- WTaTi2N2 [P4mm, No. 99]: LDA volume per atom 11.8 Å³ per atom
- Ga7AlS8 [P3m1]: r2SCAN+D3(BJ) calculated lowest direct bandgap 2.248 eV
- ordered PbZnS0.5Se1.5 [Pm, No. 6]: Hartree-Fock calculated lowest direct bandgap 6.034 eV
- ZnYSbO [R-3m, No. 166]: r2SCAN volume per atom 19.9 Å³ per atom
- ordered PbS0.2Se0.4Te0.4 [R-3m, No. 166]: PET-OMat-S (machine-learned potential) G_VRH 20.19 GPa, modulus of elasticity (Hill average) 52.32 GPa, stiffness matrix element C11 68.69 GPa, stiffness matrix element C12 25.11 GPa, stiffness matrix element C13 34.90 GPa, stiffness matrix element C33 57.17 GPa
- W5Nb3 [Im-3m, No. 229]: PBEsol (remark: without LO-TO splitting) highest phonon wavenumber at q = 0 (without LO–TO splitting) 266 cm⁻¹
- Ag2MgSiSe4 [I-42m, No. 121], +1.5% uniaxial strain along [001]: HSE06 calculated lowest direct bandgap 1.832 eV, E_strained − E_unstrained 0.601 meV atom⁻¹, tension-positive uniaxial stress 0.513 GPa
- OsLiF6 [R-3, No. 148]: PBEsol ΔEf -2.13 eV atom⁻¹
- InP, +2% biaxial strain in the (110) plane, other dimensions held: CHGNet 0.3.0 (machine-learned potential) (remark: without LO-TO splitting) highest phonon wavenumber at q = 0 (without LO–TO splitting) 215 cm⁻¹; vs experiment: unstrained InP (zinc blende (B3), F-43m): highest zone-centre phonon 306.9 cm⁻¹ (confocal micro-Raman)
- Nb2MgO6 [C2/m, No. 12]: MACE-MPA-0 (machine-learned potential) volume per atom 13.0 Å³ per atom; vs experiment: Nb2MgO6 (Pbcn): volume 11.31 Å³/atom (diffraction)
- AlCo2La2 [Immm, No. 71]: MACE-MPA-0 (machine-learned potential) (remark: doubtful: it relaxed to a cell whose proportions differ from the given one's by over 8%; without LO-TO splitting) highest phonon wavenumber at q = 0 (without LO–TO splitting) 271 cm⁻¹
- tetragonal SiS2 [I-42d], +1.6% biaxial strain in the (001) plane: evGW0@r2SCAN calculated lowest direct bandgap 5.027 eV